Simulation summary

At the r2SCAN level, the hafnium oxide HfO2 (Pmn2_1, no. 31) shows a calculated min. direct gap of 4.63 eV. In experiments on HfO2 (monoclinic, P21/c), the smallest direct gap is 5.61 eV (powder, 300 K, diffuse reflectance). At the r2SCAN level, intermetallic V2MnFe6Al3 (Immm, no. 71) shows a density ρ of 7.04 g/cc, an energy relative to competing phases of 80 meV/atom and an atomisation energy per atom of 4.45 eV atom⁻¹. At the r²SCAN+rVV10 level, AcSbTe (P4/nmm, no. 129) shows a calculated VBM–CBM gap of 0.00 eV. At the r2SCAN level, the magnesium titanium nitride MgTi2N3 (C2/m, no. 12) (spin-orbit: if heavy) shows a ρph(300 K) along the best-conducting direction (r2SCAN, SOC-corrected where applicable) of 29.03 μΩ-cm, a ratio of worst-direction to best-direction resistivity in r2SCAN, after any SOC correction of 1.16, a phonon-limited resistivity at 77 K from the Ziman formula (r2SCAN, including any spin-orbit correction) of 2.18 μΩ-cm, a phonon-limited temperature coefficient of resistivity α (300 K) of 0.465 % per K, a τ_Drude (300 K, r2SCAN, SOC-corrected where applicable) of 8.4 fs and a bare plasma frequency from the r2SCAN functional, after any correction for spin-orbit effects of 4.30 eV. At the Boltzmann equation in PET-MAD, on a structure that the potential relaxed and DFT didn't level, SiPS (Pnma) (temperature: 300) shows a coherence (tunnelling) conductivity normalised to total κL at 300 K (BTE, MLIP force constants) of 0.75 %, a 4-phonon scattering normalised by total scattering for heat-transporting modes at 300 K (phonon Boltzmann equation, MLFF) of 7.3 %, a phonon mean free path at which the normalized cumulative κL reaches 0.5 (BTE with an MLFF, T = 300 K) of 55.0 nm, a lattice contribution to the a-axis thermal conductivity at 300 K (MLFF + BTE) of 5.75 W m⁻¹ K⁻¹, a BTE-calculated LTC along the b axis at 300 K using a machine-learning force field (MLFF) of 44.55 W m⁻¹ K⁻¹ and a κph ∥ c (300 K, BTE, ML potential) of 8.28 W m⁻¹ K⁻¹. According to r2SCAN, the aluminum tin fluoride AlSnF5 (P2_1/c, no. 14) has a density ρ of 4.13 g/cc, an energy relative to competing phases of 17 meV/atom and an atomisation energy per atom of 4.83 eV atom⁻¹. According to r2SCAN, the (111) surface plane of vanadium carbide V2C (Pbcn, no. 60) has a work function Φ of 3.58 eV. According to r²SCAN, of the electrons alone, at long wavelengths, Se2O5 (P2_1/c, no. 14) has a n_max − n_min of 0.335 and an index of refraction of 1.830.